HISS run on HfVGa in P4/nmm finished: volume = 16.6 Å³ per atom
r²SCAN run on Ba2Sr2Cu in P4/mmm finished: resistivity at 300 K = 52.9 μΩ cm
r²SCAN run on MgIn2SeS3 in P1 finished: calculated band gap = 2.23 eV
r2SCAN+SOC run on tungsten dinitride (WN2) in P-6m2, (10-10)-plane biaxial strain: -2.4% finished: volume = 9.2 Å³ per atom [expt.: unstrained WN2 (R-3m): volume = 13.18 Å³/atom (diffraction)]
optB88-vdW run on Ag2ZnPbSe4 in I-42m, at 3 GPa finished: volume = 26.8 Å³ per atom
AFQMC run on AuHS in Aem2 finished: cohesive energy = 3.072 eV/atom
PET-OMat-S+D3(BJ) (machine-learned potential) run on RbTaSe2 in P-6m2 finished: lowest optical phonon at the zone centre (negative if imaginary) = 77.10 cm⁻¹
r2SCAN50 run on MgPb2S2Se in I4/mmm, P = 4 GPa finished: calculated smallest direct gap = 3.450 eV
WC run on AuLi in P213, in the AuZn lattice finished: density of states within about 0.2 eV of the Fermi level = 0.236 states/eV per atom
GGA-PBEsol run on Ca2Ga3Ge in Cm (remark: without LO-TO splitting) finished: highest zone-center phonon frequency = 210 cm⁻¹
r²SCAN run on Cs3Ag2Cl2Br3 in I4/mmm, uniaxial [110] strain of +1% finished: mean transverse strain = -0.216 %
LDA run on V2Ni2PtPd in Pmm2, -1% biaxial strain in the (100) plane finished: density of states within about 0.2 eV of the Fermi level = 0.859 states/eV per atom
N12 run on ThSe2Cl2 in C2/m finished: calculated smallest direct gap = 1.182 eV
HISS run on RuAu in P4/nmm finished: density of states within about 0.2 eV of the Fermi level = 0.560 states/eV per atom, mean Fermi velocity = 5.581 10⁵ m/s, shear modulus (Hill average) = 83.65 GPa, Young's modulus (Hill average) = 221.4 GPa, elastic constant C11 = 430.7 GPa, elastic constant C12 = 100.0 GPa
HSE06+D3 run on Ca2AsPS6 in R3, (0001)-plane biaxial strain: +0.5% finished: lattice constant a = 6.600 Å, lattice constant c = 20.11 Å, density = 2.485 g/cm³, mean distance to the nearest neighbour = 2.240 Å, shortest distance from Ca to its first shell of neighbours = 2.838 Å, longest distance from Ca to its first shell of neighbours = 2.912 Å
HSE06 run on SrCaTe2 in R-3m (remark: doubtful: it includes the strain energy of another functional's geometry) finished: formation energy = -1.89 eV per atom
PET-OMat-S (machine-learned potential) run on Sr2NiZnN in P4/mmm finished: volume = 21.4 Å³ per atom
r²SCAN run on TiNb2Si2C5 in P3m1 finished: lattice constant a = 3.240 Å, lattice constant c = 13.64 Å, density = 4.684 g/cm³, mean distance to the nearest neighbour = 1.977 Å
r2SCAN+D3(BJ)-ATM run on Cs2ZnCl4 in I4/mmm (remark: doubtful) finished: hole mass (harmonic mean over directions) = 1.284 m_e
BEEF-vdW run on Ir2Ga3 in P-3m1 finished: volume = 16.4 Å³ per atom
HSE06 run on La2ZnO2 in I4/mmm finished: calculated band gap = 0.00 eV
r2SCAN+D3(BJ) run on HfZrBr8 in P2 finished: calculated smallest direct gap = 3.188 eV
LDA run on PdRh2Zn in I-4m2 finished: formation energy = -0.16 eV per atom
HSE06 run on Sr2SbCl in R-3m finished: calculated smallest direct gap = 1.602 eV
EAM (force field) run on TaW5 in Cmmm, P = 3 GPa finished: volume = 16.0 Å³ per atom
r²SCAN run on NiF3 in Pm-3m (remark: doubtful; without LO-TO splitting) finished: highest zone-center phonon frequency = 576 cm⁻¹
HSE06 run on CaPb3Se4 in Cmmm finished: formation energy = -1.00 eV per atom
GGA-PBEsol run on ordered Mg0.5Hg0.5Te in P-4m2 finished: lowest optical phonon at the zone centre (negative if imaginary) = 29.17 cm⁻¹, mean lattice thermal conductivity at 300 K = 1.562 W/(m K), lattice thermal conductivity across the c axis at 300 K = 1.703 W/(m K), mean lattice thermal conductivity at 300 K with a single isotope of each element = 1.576 W/(m K)
optB88-vdW run on calcium zirconium oxide (CaZrO3) in Cmcm finished: hole mass (harmonic mean over directions) = 0.985 m_e
r²SCAN run on Zr2CoIr3In2 in C222, (010)-plane biaxial strain: +2% (remark: without LO-TO splitting) finished: highest zone-center phonon frequency = 240 cm⁻¹
r²SCAN run on platinum (Pt), uniaxial [001] strain of +2% finished: resistivity from phonons at 300 K (in the basal plane) = 10.37 μΩ cm, resistivity from phonons at 300 K (along c) = 10.13 μΩ cm, electron-phonon coupling constant λ = 0.691, electrons' mean free path at 300 K = 5.005 nm [expt.: unstrained Pt (Fm-3m): resistivity = 10.5 μΩ cm (polycrystal, 293 K, handbook value), resistivity = 10.6 μΩ cm (bulk), electron–phonon coupling constant = 0.6 (empirical, from tunnelling, Tc and specific heat)]
LDA run on Pt3Cd in Pm-3m, on the lattice of Pt3In finished: lowest optical phonon at the zone centre (negative if imaginary) = 114.0 cm⁻¹